When K3RhF6 (space group Fm-3m, no. 225) is calculated with r²SCAN, the density is 3.23 g/cm3 and the atomisation energy per atom is 3.92 eV per atom.

We ran r2SCAN+U on CaMoF6 (space group P42/mcm, no. 132) and found that its total magnetic moment per atom is 0.0 μB per atom.

When ThTiO4 (space group P2/c, no. 13) is calculated with r²SCAN, the total magnetic moment per atom is 0.0 μB per atom.

When RbKPd (space group F-43m, no. 216) is calculated with HSE06, the calculated smallest direct gap is 1.11 eV.

When Bi2GeTe4 (space group R-3m) is calculated with HSE06, the calculated smallest direct gap is 1.03 eV. In experiments on it, the band gap is 0.18 eV.

When Cs2AgCuF6 (space group Fm-3m, no. 225) is calculated with r2SCAN+rVV10, the formation energy is -2.3 eV per atom.

We ran r2SCAN+rVV10 on ordered Cs0.2Rb0.8F (space group R-3m, no. 166) and found that its V/N is 23 Å³ per atom.

We ran r²SCAN on Ac2NiMnO6 (space group R-3, no. 148) and found that its E_AFM − E_FM at the same geometry is 49.3 meV per magnetic atom, its change in E_AFM − E_FM per 1% volume expansion is -1.55 meV per magnetic atom, its volume expansion with ferromagnetically aligned spins relative to antiferromagnetically aligned spins is -0.24 % and its ratio of local moment magnitudes in the ferromagnetic state to those in the antiferromagnetic state is 1.02.

We ran HSE06 on NaZn(CO3)(OH) (space group Pc, no. 7) and found that its calculated smallest direct gap is 5.70 eV.

We ran r²SCAN on GdAuSn (space group F-43m, no. 216) and found that its shear modulus is 42.2 GPa and its elastic modulus (E) is 109 GPa.

We ran GGA-PBE on D022 TaPd3 (space group I4/mmm) and found that its density is 13.36 g/cm3, its energy relative to competing phases is -139 meV per atom, its atomisation energy per atom is 5.30 eV per atom and its D(E_F) is 0.36 per eV per atom.

When Na4Ti3O8 (space group F222, no. 22) is calculated with r²SCAN, the V/N is 11 Å³ per atom.

We ran r²SCAN on FeCo3 (space group Immm, no. 71) and found that its total magnetic moment per atom is 2.2 μB per atom.

We ran GGA-PBE on CsBe2F5 (space group P31m, no. 157) and found that its density is 3.13 g/cm3, its energy relative to competing phases is 15 meV per atom and its atomisation energy per atom is 4.93 eV per atom.

We ran r2SCAN+U on SnVO(PO4) (space group P-1, no. 2) and found that its density is 4.60 g/cm3 and its energy relative to competing phases is -3 meV per atom.

When AuIn3 (space group Pm-3m, no. 221) is calculated with r²SCAN, the total magnetic moment per atom is 0.0 μB per atom.

We ran GGA-PBE on Cs4PTe (space group P-3m1, no. 164) and found that its calculated E_gap is 0.0 eV.

When Cs2SeCl6 (space group Fm-3m) is calculated with a fit to the RPA's screening (on r2SCAN's bands), the range-separation parameter of the model dielectric function is 1.24 Å⁻¹.

When U2RuIr5 (space group P4/mmm, no. 123) is calculated with r²SCAN, the formation energy is -0.7 eV per atom.

When D019 Co3Pt (space group P63/mmc, no. 194) is calculated with GGA-PBE, the largest atomic magnetic moment is 1.85 μ_B, the μ_0M is 1.35 T, the absolute DOS spin polarization at E_F is 49 % and the energetic preference for ferromagnetism over the lowest-lying alternative ordering is 85 meV per magnetic atom. When it is measured, the saturation magnetisation is 1.382 T (hexagonal).

We ran GGA-PBE on Ac2TeI2 (space group R-3m) and found that its total magnetic moment per atom is 0.0 μB per atom.

We ran r²SCAN on Ta2Te3 (space group C2/m, no. 12) and found that its formation energy is -0.4 eV per atom.

When Ti2CrB6 (space group P6/mmm, no. 191) is calculated with r²SCAN, the formation energy is -0.8 eV per atom.

We ran r2SCAN+U on Rb2Mn5O9 (space group P-3m1) and found that its density is 4.47 g/cm3 and its energy relative to competing phases is 68 meV per atom.

We ran r2SCAN+rVV10 on CsPr2Ag3Te5 (space group Cmcm, no. 63) and found that its V/N is 32 Å³ per atom. In the lab, it shows a volume of 32.10 Å³/atom (293 K, diffraction).

We ran r2SCAN+D4 on wurtzite-derived Zn3MoN4 and found that its V/N is 12 Å³ per atom. In the lab, it shows a volume of 12.33 Å³/atom (295 K, diffraction).

When Li2NiBN (space group Cmcm) is calculated with GGA-PBE, the total magnetic moment per atom is 0.0 μB per atom.

We ran r²SCAN on LaPt4Si2 (space group P42/mnm) and found that its V/N is 17 Å³ per atom.

We ran r2SCAN+U fit to orders, Monte Carlo on K3Cr4F12 (space group P1, no. 1) (transition: Curie) and found that its Curie point from a fit to magnetic orderings is 191 K.

When RbLiCrO4 (space group P31c, no. 159) is calculated with r2SCAN+rVV10, the formation energy is -2.2 eV per atom.

When K2CuVS4 (space group Fddd, no. 70) is calculated with r2SCAN+rVV10, the density is 2.78 g/cm3, the energy relative to competing phases is -21 meV per atom and the atomisation energy per atom is 4.10 eV per atom.

When CsMoCl4 (space group C2/m, no. 12) is calculated with r2SCAN+U+rVV10, the total magnetic moment per atom is 0.0 μB per atom.